Na₄CrPtF₁₂ in R3̄m was studied in r²SCAN (remark: doubtful), where its DOS near E_F (about ±0.4 eV) equals 0.246 states/eV per atom and its spin polarization around the Fermi energy equals 82.72 %.
In experiments on Fe3O4 (Fd-3m) at ambient pressure, the ordered moment is 3.6 μB (single crystal, for Fe, 298 K, B (octahedral) site, possibly 1.2% Ti, room temperature uncertain). Within WC, magnetite (iron(II,III) oxide) in Fd3̄m (at 8 GPa) is found to have a DOS near E_F (about ±0.4 eV) of 0.505 states/eV per atom, a spin polarization around the Fermi energy of -54.89 % and a largest single-site spin moment (m_max) of 3.292 μ_B.
Within r²SCAN, WSeO₆ in Pmma is found to have a DOS near E_F (about ±0.4 eV) of 0.326 states/eV per atom.
Within r²SCAN, Pb₆SiC₅ in Cm is found to have a DOS near E_F (about ±0.4 eV) of 0.305 states/eV per atom.
AsVSe₂Te₂ in P2/m (on the lattice of SbVSe2Te2) was studied in PBE+D3(BJ), where its DOS near E_F (about ±0.4 eV) equals 0.516 states/eV per atom and its largest single-site spin moment (m_max) equals 1.094 μ_B.
iron aluminate in Fd3̄m was studied in rSCAN (remark: doubtful: the average over energy may be far from the value at the Fermi level itself, and can even change the other way), where its DOS near E_F (about ±0.4 eV) equals 0.395 states/eV per atom.
Ni₅CuSn₆ in P3̄m1 was studied in DFT-LDA, where its DOS near E_F (about ±0.4 eV) equals 0.460 states/eV per atom.
WVC in Pna2₁ was studied in r²SCAN, where its DOS near E_F (about ±0.4 eV) equals 0.494 states/eV per atom.
AlB₇N₇P in Imm2 was studied in PBE+D3(BJ) (remark: doubtful), where its DOS near E_F (about ±0.4 eV) equals 0.049 states/eV per atom.
cubic palladium diselenide (+1.5% biaxial strain in the (001) plane) was studied in rVV10, where its DOS near E_F (about ±0.4 eV) equals 0.576 states/eV per atom, its E(ε) − E(0) equals 1.605 meV per atom and its mean biaxial stress (tension positive) equals 0.987 GPa.
HfNi₆Ge₃Si₃ in P6̄m2 (-0.75% biaxial strain in the (0001) plane) was studied in GGA-PBEsol, where its DOS near E_F (about ±0.4 eV) equals 0.562 states/eV per atom, its E(ε) − E(0) equals 1.785 meV per atom and its mean biaxial stress (tension positive) equals -2.664 GPa.
TeMo₃O₁₂ in Pm was studied in DFT-LDA (remark: doubtful), where its DOS near E_F (about ±0.4 eV) equals 0.096 states/eV per atom.
PbSi₅C₃Ge₃ in P3m1 was studied in WC (remark: doubtful), where its DOS near E_F (about ±0.4 eV) equals 0.273 states/eV per atom.
VSn4S9Se in P3m1 (+2.4% biaxial strain in the (0001) plane, other dimensions held) was studied in PBE+D3(BJ), where its DOS near E_F (about ±0.4 eV) equals 0.215 states/eV per atom, its spin polarization around the Fermi energy equals 77.21 %, its largest single-site spin moment (m_max) equals 1.355 μ_B, its E(ε) − E(0) equals 11.13 meV per atom and its mean biaxial stress (tension positive) equals 3.259 GPa.
Within DFT-LDA, Ni₆MnSe₈ in Fm3̄m is found to have a DOS near E_F (about ±0.4 eV) of 0.733 states/eV per atom, a spin polarization around the Fermi energy of -7.08 % and a largest single-site spin moment (m_max) of 2.375 μ_B.
Within GGA-PBEsol, Si₈C₅Ge₃ in Cm (-1.2% uniaxial strain along [001]) is found to have a DOS near E_F (about ±0.4 eV) of 0.122 states/eV per atom, an E(ε) − E(0) of 1.238 meV per atom and a uniaxial tensile stress (negative in compression) of -2.237 GPa.
Within GFN1-xTB (tight binding), W₂MoReS₈ in P3m1 (+0.8% biaxial strain in the (11-20) plane) (remark: doubtful: it relaxed to a cell whose proportions differ from the given one's by over 8%) is found to have a DOS near E_F (about ±0.4 eV) of 0.212 states/eV per atom, an E(ε) − E(0) of 0.731 meV per atom and a mean biaxial stress (tension positive) of 0.846 GPa.
Within PBE+rVV10L, HfTa₃O₈ in Pmmm is found to have a DOS near E_F (about ±0.4 eV) of 0.387 states/eV per atom.
Within GFN1-xTB (tight binding), Ge₅C in P6̄2m (+1% biaxial strain in the (0001) plane) is found to have a DOS near E_F (about ±0.4 eV) of 0.082 states/eV per atom, an E(ε) − E(0) of 2.323 meV per atom and a mean biaxial stress (tension positive) of 1.777 GPa.
When Sr3Fe2O5Br2 (I4/mmm) is measured, the ordered moment is 4.07 μB (for Fe, at 2 K, by neutron diffraction, on a powder). Sr₃Fe₂O₅Br₂ in I4/mmm (+1.5% biaxial strain in the (001) plane, other dimensions held) was studied in optB88-vdW (remark: not the ground state), where its DOS near E_F (about ±0.4 eV) equals 0.337 states/eV per atom, its spin polarization around the Fermi energy equals -24.03 % and its largest single-site spin moment (m_max) equals 3.358 μ_B.
Within DFT-LDA, NbW₃S₅Se₃ in Pm (remark: doubtful) is found to have a DOS near E_F (about ±0.4 eV) of 0.264 states/eV per atom.
Hf₃TiAl₂C₂ in P3̄m1 (+1.5% biaxial strain in the (0001) plane) was studied in GGA-PBE, where its DOS near E_F (about ±0.4 eV) equals 0.343 states/eV per atom, its E(ε) − E(0) equals 6.736 meV per atom and its mean biaxial stress (tension positive) equals 4.557 GPa.
Within r²SCAN, Sn2Si6CGe7 in P3m1 is found to have a DOS near E_F (about ±0.4 eV) of 0.110 states/eV per atom.
Within r²SCAN, ordered Mo₀.₃₇₅W₀.₆₂₅N in Cm is found to have a DOS near E_F (about ±0.4 eV) of 0.375 states/eV per atom.